{"formula": "Pt₃Ni₄(010) surface", "sg": "No. 71", "case": "8.9 Å thick layer", "xc": "DFT-PBEsol", "work function [eV]": 5.3}
{"formula": "PtCu₆", "sg": "No. 148", "xc": "PET-OMat-S (machine-learned potential)", "bulk modulus B [GPa]": 157}
{"formula": "Ti7Sn4", "sg": "C2/m", "case": "Bi substituting for Sn (10-fold site), 1 in 12", "xc": "SOGGA", "density of states within about 0.4 eV of the Fermi energy [states/eV per atom]": 1.060}
{"formula": "VO", "sg": "No. 129", "xc": "DFT (LDA)", "density of states within about 0.2 eV of the Fermi energy [states/eV per atom]": 0.763, "mean Fermi velocity ⟨v_F⟩ [10⁵ m/s]": 3.406}
{"formula": "Zr3CoAl3Sn2", "sg": "P-62m", "case": "(10-10) surface, 18.1 Å film", "xc": "DFT-HSE06", "calculated electronic band gap [eV]": 0.0}
{"formula": "FeNi6Ga", "sg": "P4/mmm", "xc": "DFT-PBEsol", "density of states within about 0.4 eV of the Fermi energy [states/eV per atom]": 0.840, "spin polarization around the Fermi energy [%]": -31.58, "largest atomic spin magnetic moment [μ_B]": 2.767, "MAE (positive for easy axis) [meV atom⁻¹]": 0.006, "K_MCA (> 0 for an easy axis) [MJ/m³]": 0.085, "orbital moment of the most magnetic element [μ_B]": 0.049}
{"formula": "W₂Mo(001) surface", "sg": "No. 63", "case": "8.9 Å thick layer", "xc": "DFT-r2SCAN", "work function [eV]": 4.8}
{"formula": "ZrNb2N3", "sg": "R32", "case": "neutral Zr vacancy, 48-atom cell, from the pure elements", "xc": "DFT-HSE06", "remark": "doubtful: it includes the strain energy of another functional's geometry", "energy of formation [eV]": 3.1}
{"formula": "Sc₂IrPd₃Si₄", "sg": "No. 21", "case": "In at the Pd position (InPd) (4-fold site), 1 out of 9", "xc": "DFT-r2SCAN", "a [angstrom]": 5.532, "lattice parameter b [angstrom]": 5.536, "lattice constant c [angstrom]": 10.56, "mean dopant–neighbour distance over the 4 closest atoms [angstrom]": 2.581, "volumetric strain based on volume per atom [%]": 1.571}
{"formula": "YNbSn", "sg": "P4/nmm", "case": "neutral Sn vacancy, 24-atom cell", "xc": "DFT-PBEsol", "density of states within about 0.4 eV of the Fermi energy [states/eV per atom]": 0.947}
{"formula": "ScV₂AlO₆", "sg": "No. 146", "xc": "DFT-PBEsol", "density of states within about 0.4 eV of the Fermi energy [states/eV per atom]": 0.463, "spin polarization around the Fermi energy [%]": 98.55, "largest atomic spin magnetic moment [μ_B]": 1.598}
{"formula": "LaIrSbO(100) surface", "sg": "No. 129", "case": "8.4 Å thick layer", "xc": "SevenNet-l3i5 (machine-learned potential)", "surface energy per unit area [J/m^2]": 0.7}
{"formula": "Ca₂MgPd₃As₄", "sg": "No. 115", "case": "Au at the Pd position (AuPd) (4-fold site), 1 out of 12", "xc": "optB88-vdW", "density of states within about 0.4 eV of the Fermi energy [states/eV per atom]": 0.354}
{"formula": "PtTeCl₂", "sg": "No. 11", "case": "Bi at the Pt position (BiPt), 1 out of 8", "xc": "optB86b-vdW", "remark": "doubtful: it includes the strain energy of another functional's geometry", "ΔE_sub [eV]": 0.1}
{"formula": "Mg₃CdHgSeTe₄", "sg": "No. 8", "xc": "DFT-r2SCAN", "m_e* [mₑ]": 0.18}
{"formula": "Ti₅AuIn₄(101) surface", "sg": "No. 123", "case": "11.7 Å thick layer", "xc": "OFR2", "work function [eV]": 3.7}
{"formula": "Ge3Si5C6", "sg": "Cm", "case": "neutral Si vacancy (site 4 of 5), 42-atom cell, from the pure elements", "xc": "DFT (LDA)", "remark": "doubtful: it includes the strain energy of another functional's geometry", "energy of formation [eV]": 1.1}
{"formula": "YSc₅S₆", "sg": "No. 12", "case": "neutral antisite Y on the Sc sublattice (YSc) (site 2 of 3), 36-atom supercell", "xc": "DFT-PBEsol", "density of states within about 0.4 eV of the Fermi energy [states/eV per atom]": 0.502}
{"formula": "W3MoGe4Si4", "sg": "P4mm", "case": "neutral Mo vacancy, 48-atom cell", "xc": "DFT-HSE06", "density of states within about 0.4 eV of the Fermi energy [states/eV per atom]": 0.140}
{"formula": "β-BaZrF₆", "experiment": "a = 7.681, b = 11.357, c = 5.511 Å (293 K, diffraction, on the paper's own axes)", "xc": "DFT-HSE06", "a [angstrom]": 7.670, "lattice parameter b [angstrom]": 11.38, "lattice constant c [angstrom]": 5.552, "ρ_calc [g/cm³]": 4.694, "average distance from each atom to its closest neighbor [angstrom]": 2.155, "separation of the closest pair of atoms [angstrom]": 2.029}
{"formula": "TiCoAl(10-10) surface", "sg": "No. 189", "case": "19.9 Å thick layer", "xc": "DFT-PBEsol", "surface energy per unit area [J/m^2]": 2.3}
{"formula": "V₁₆ON", "sg": "No. 65", "xc": "DFT-r2SCAN", "mean interatomic distance between nitrogen and its 6 nearest neighbouring atoms [angstrom]": 1.989}
{"formula": "PbHgZn₂Te₄", "sg": "No. 25", "case": "neutral Te monovacancy (VTe) (next to 2 Hg and 2 Zn), 32-atom supercell", "xc": "CAM-B3LYP", "calculated largest eigenvalue gap in the neighborhood of the Fermi level [eV]": 3.268, "calculated energy of the lowest unoccupied state relative to the highest occupied state [eV]": 3.268}
{"formula": "Y₆BS₅", "sg": "No. 12", "case": "neutral S interstitial (Sᵢ), 36-atom supercell, referenced to the pure elements", "xc": "vdW-DF-cx", "remark": "doubtful: it includes the strain energy of another functional's geometry", "energy of formation [eV]": 0.6}